formula	space group	system	measured	theory	calculated electronic band gap [eV]
Rb3TlCl4	I4/mmm	+3% biaxial strain in the (100) plane, other dimensions held	-	PBEsol	3.74
rhombohedral aluminium carbide	-	+1% axial strain in the [11-20] direction	unstrained Al4C3 (R-3m): band gap = 2.3 eV (single crystal, optical absorption)	evGW0@r2SCAN	2.02
Mo4GeSn3	P-43m	-	-	TM	0.00
luzonite Ga<sub>0.75</sub>Al<sub>0.25</sub>As	-	-	Ga0.75Al0.25As (alloy, F-43m): band gap = 1.81 eV (film, 300 K, direct, reflectivity)	HSE06	1.70
antifluorite dimagnesium silicide	-	-	band gap = 0.78 eV (antifluorite)	r2SCANh	0.80
Na<sub>3</sub>In<sub>3</sub>SeS<sub>5</sub>	P31m	pressurized to 0.5 GPa	-	HSE06	2.79
Ca<sub>6</sub>S<sub>5</sub>Se	C2/m	ε = -3% along [100], all other strain components zero	-	vdW-DF3-opt2	2.00
ordered Mg<sub>0.25</sub>Zn<sub>0.75</sub>Te	R3m	-	Mg0.25Zn0.75Te (alloy, F-43m): band gap = 2.4 eV (UV-vis-NIR transmittance)	r2SCAN+D3(BJ)	1.92
YGaAl<sub>3</sub>N<sub>5</sub>	Imm2	-	-	TASK	3.24
IrTeS<sub>2</sub>	C2/m	-	-	SCAN+rVV10	0.00
Ti3Si4	I4/mmm	on the lattice of W3Si4	-	HSE06	0.00
Zn6SeSTe4	I222	-2.4% (010) biaxial strain, out-of-plane dimension fixed	-	RS-DDH	1.10
wurtzite beryllia	P6<sub>3</sub>mc	+3.6% axial strain in the [1-100] direction	unstrained BeO (P63mc): band gap = 10.4 eV	revM11	15.37
LiBaSb	P-6m2	using the LiBaAs cell parameters	-	GW (G₀W₀@PBE)	0.80
SnGe5N8	F-43m	-0.8% biaxial strain in the (001) plane	-	r2SCAN	2.25
ordered Al<sub>0.5</sub>Ga<sub>0.5</sub>P<sub>0.375</sub>As<sub>0.5</sub>Sb<sub>0.125</sub>	Pm	-	-	LAK	1.17
Ga<sub>2</sub>BP<sub>3</sub>	P3m1	+2.4% axial strain in the [0001] direction	-	HSE06	1.53
CsRbAuCl	F-43m	-	-	WC	3.22
Mg<sub>2</sub>Pt<sub>3</sub>As	R-3m	using the Mg<sub>2</sub>Ni<sub>3</sub>As cell parameters	-	HSE06	0.00
Sc2InN3	Pmmm	-	-	RS-DDH	1.57
YZn<sub>2</sub>Ge	P4/mmm	(001) in-plane biaxial strain of +2.4%, no out-of-plane cell relaxation	-	HSE06	0.00
Ag<sub>2</sub>CdSiTe<sub>4</sub>	I-42m	-	-	HSE06	1.07
InBAl<sub>3</sub>N<sub>5</sub>	R3m	-	-	LDA	1.13
Na<sub>2</sub>PdH<sub>6</sub>	Fm-3m	+3% axial strain in the [001] direction	-	DD-r2SCANH	5.04
ordered SiS<sub>0.5</sub>Se<sub>1.5</sub>	Cm	-	-	r2SCAN+rVV10	2.25
SrPdBi2O6	R3	-	-	DSH	2.71
LiN3	R-3m	-	-	HSE06	5.13
nickel metasilicate (NiSiO<sub>3</sub>)	R-3	-1.5% axial strain in the [0001] direction	-	WC	0.95
AuAg	P-6m2	-	-	rev-vdW-DF2	0.00
strontium hafnium oxide (SrHfO<sub>3</sub>)	Cmcm	under biaxial strain of +1% in the (001) plane	unstrained SrHfO3 (cubic perovskite, Pm-3m): band gap = 6.1 eV	r2SCAN	4.63
zinc-blende beryllium selenide	-	(111) in-plane biaxial strain of +2.4%, no out-of-plane cell relaxation	unstrained BeSe (adamantine, F-43m): band gap = 4.3 eV (300 K)	GW (G₀W₀@HSE06)	4.15
GaAl2PSb2	P3m1	+3.6% biaxial strain in the (0001) plane	-	B3LYP	0.64